First-principles data

Cu$_2$HgBr$_4$ (space group I$\bar{4}$2m, No. 121) was studied in LDA, where its bulk modulus equals 26 GPa. Within PET-MAD-S 1.6 (machine-learned potential), TaV3Si3Ge (space group Pm) (remark: doubtful: it relaxed to a cell whose proportions differ from the given one's by over 8%) is found to have a bulk modulus of 164 GPa. Within MACE-MPA-0 (machine-learned potential), YGaAl$_2$N$_4$ (space group Cm, No. 8) is found to have a bulk modulus of 149 GPa. In the lab, Ni (Fm-3m) shows a bulk modulus of 190 GPa (adiabatic). Within PET-OMat-S (machine-learned potential), Ni (space group Fm$\bar{3}$m, No. 225) is found to have a bulk modulus of 207 GPa. Within PET-OMAD-S (machine-learned potential), ordered ZnSe$_{0.5}$Te$_{0.5}$ (space group P$\bar{4}$m2, No. 115) is found to have a bulk modulus of 55 GPa. ZrVC$_2$ (space group P4/mmm, No. 123) was studied in r2SCAN, where its bulk modulus equals 252 GPa. Measurements on MoB2 (R-3m) find a bulk modulus of 314 GPa (powder, synchrotron XRD in diamond anvil cell to 24.1 GPa). Within MACE-MPA-0 (machine-learned potential), MoB2 (space group P63/mmc) is found to have a bulk modulus of 339 GPa. As measured, Te (P3121) has a bulk modulus of 23 GPa (298 K). trigonal Te was studied in LDA, where its bulk modulus equals 39 GPa. In the lab, SrZrO3 (Pnma) at ambient pressure shows a bulk modulus of 157 GPa (powder, quoted from McKnight et al. and Knight and Bull). SrZrO$_3$ (space group Pm$\bar{3}$m, No. 221) (under an applied pressure of 5 GPa) was studied in r2SCAN, where its bulk modulus equals 188 GPa. Within AM05, Na2NiO2 (space group I4/mmm) is found to have a bulk modulus of 32 GPa. In6GaAlN8 (space group Pm) was studied in GFN1-xTB (tight binding), where its bulk modulus equals 81 GPa. ZrSi$_4$C$_5$ (space group I$\bar{4}$, No. 82) was studied in PBEsol, where its bulk modulus equals 200 GPa. Within PET-MAD-S 1.6 (machine-learned potential), PbGe$_5$Si$_{10}$ (space group P1, No. 1) is found to have a bulk modulus of 76 GPa. V$_2$CO (space group R$\bar{3}$m, No. 166) was studied in PET-OMat-S (machine-learned potential), where its bulk modulus equals 188 GPa. Measurements on Li2S (Fm-3m) find a bulk modulus of 41 GPa. antifluorite Li2S (space group Fm-3m) was studied in PET-OMAD-S+D3(BJ) (machine-learned potential), where its bulk modulus equals 45 GPa. Zr$_3$Si$_3$N$_8$ (space group C2, No. 5) was studied in MACE-MPA-0 (machine-learned potential), where its bulk modulus equals 141 GPa.